cesium hexachlorobismuthate(III) (Cs3BiCl6) (Fm-3m) was studied in WC, where its calculated VBM–CBM gap equals 3.85 eV.
magnesium scandium gallium oxide (MgScGaO4) (R3m) (+4.5% axial strain along [0001] at fixed cross-section) was studied in GGA-PBE, where its ⟨dNN⟩ equals 2.021 angstrom, its minimum first-shell distance around Mg equals 2.007 angstrom and its distance from Mg to its farthest first-shell neighbor equals 2.073 angstrom.
Within GGA-PBE, lanthanum scandium lutetium oxide (La2ScLuO6) (Pm) (remark: doubtful) is found to have a harmonic mean of the directional hole effective masses of 2.342 mₑ.
Sc4GaN5 (R-3m) (on the lattice of Sc4InN5) was studied in PBE+rVV10L, where its calculated VBM–CBM gap equals 0.41 eV.
Sr3CaSe4 (Cmmm) was studied in GGA-PBE (remark: without LO-TO splitting), where its highest optical phonon frequency at Γ equals 193 1/cm.
Within PBEsol+D3, gold(III) oxide (Au2O3) (Fdd2) is found to have a harmonic mean of the directional hole effective masses of 2.031 mₑ.
Pt3S2Se4 (P3m1) was studied in PBE+D3(BJ) (remark: doubtful), where its DOS within ~0.2 eV of EF equals 0.185 states/eV per atom.
CsKClI (R3m) was studied in PET-MAD-S 1.6 (machine-learned potential), where its atomic volume equals 43.0 Å³/atom.
Within PET-MAD-S 1.6 (machine-learned potential), indium gold gallium phosphide (In2AuGaP4) (Pmm2) is found to have an E_f of -0.17 eV/atom.
Within HSE06@PBE, K2TaNbO6 (P4/mmm) (-1% biaxial strain in the (001) plane) is found to have a calculated minimum direct band gap of 3.890 eV.
Fe2PdNi intermetallic (P4/mmm) was studied in MACE-MPA-0 (machine-learned potential), where its elastic modulus C44 equals 101.4 GPa and its νH equals 0.309.
Within GGA-PBEsol, ordered Si0.5Sn0.5 (R3m) (remark: without LO-TO splitting) is found to have a highest optical phonon frequency at Γ of 442 1/cm.
In the lab, CdCr2S4 (Fd-3m) shows a volume of 19.05 Å³/atom (diffraction). spinel cadmium chromium sulfide was studied in LDA+U, where its atomic volume equals 18.5 Å³/atom.
Within PBE+D3(BJ), HfZrS3Se (P3m1) (+2% axial strain along [0001] at fixed cross-section) is found to have a lowest optical phonon frequency at Γ (imaginary shown as negative) of 23.99 1/cm.
t-selenium (biaxially strained by -1.6% in the (10-10) plane) was studied in PBE+D3(BJ), where its strain energy equals 2.995 meV per atom and its average in-plane stress (σxx + σyy)/2 (tensile > 0) equals -1.080 GPa.
NaYF4 (R-3m) was studied in GGA-PBEsol, where its isotropic shear modulus μ (Hill approximation) equals 32.76 GPa, its VRH Young's modulus equals 82.00 GPa, its elastic modulus C11 equals 131.8 GPa, its elastic modulus C12 equals 45.80 GPa and its elastic modulus C13 equals 26.18 GPa.
ordered Ta0.5Nb0.5P (Pmm2) was studied in GGA-PBEsol, where its DOS within ~0.4 eV of EF equals 0.235 states/eV per atom.
aluminum gallium arsenide (AlGa2As3) (P3m1) was studied in r²SCAN, where its isotropic shear modulus μ (Hill approximation) equals 46.55 GPa, its VRH Young's modulus equals 115.4 GPa, its νH equals 0.240, its Vickers hardness (empirical model) equals 7.028 GPa and its longitudinal sound velocity vl (polycrystalline) equals 5.355 km s⁻¹.
Within GGA-PBEsol, lanthanum bismuth aluminum oxide (La2BiAlO6) (I4/m) is found to have an electron effective mass of 0.91 mₑ.
Within GGA-PBE, Si2GeO6 (C222) (-0.8% [100] uniaxial strain) is found to have an electron effective mass of 0.54 mₑ.
Within MACE-MPA-0 (machine-learned potential), Ti2N2O (Cmc2_1) is found to have an atomic volume of 16.9 Å³/atom.
ruthenium manganese oxide (RuMnO4) (Cmmm) was studied in LDA (remark: doubtful), where its magnetization M equals 0.29 Bohr magnetons per atom.
Experimentally, SnS (Pnma) has a shear modulus of 23.1 GPa (at room temperature, from the speeds of sound, on a sintered polycrystal), a Young's modulus of 39.6 GPa (ultrasonic pulse echo) and a Poisson's ratio of 0.37 (ultrasonic pulse echo). rocksalt tin monosulfide (Fm-3m) was studied in RPBE, where its isotropic shear modulus μ (Hill approximation) equals 29.51 GPa, its VRH Young's modulus equals 73.82 GPa, its elastic modulus C11 equals 116.2 GPa, its elastic modulus C12 equals 15.95 GPa, its elastic modulus C44 equals 20.38 GPa and its νH equals 0.251.
Si3GeSn2 (Cm) (-2.25% uniaxial strain along [001]) was studied in GGA-PBEsol, where its a-axis lattice constant equals 21.39 angstrom, its b lattice parameter equals 4.160 angstrom, its c-axis lattice parameter equals 7.005 angstrom, its D_calc equals 4.455 g/cm3, its ⟨dNN⟩ equals 2.445 angstrom and its minimum first-shell distance around Sn equals 2.525 angstrom.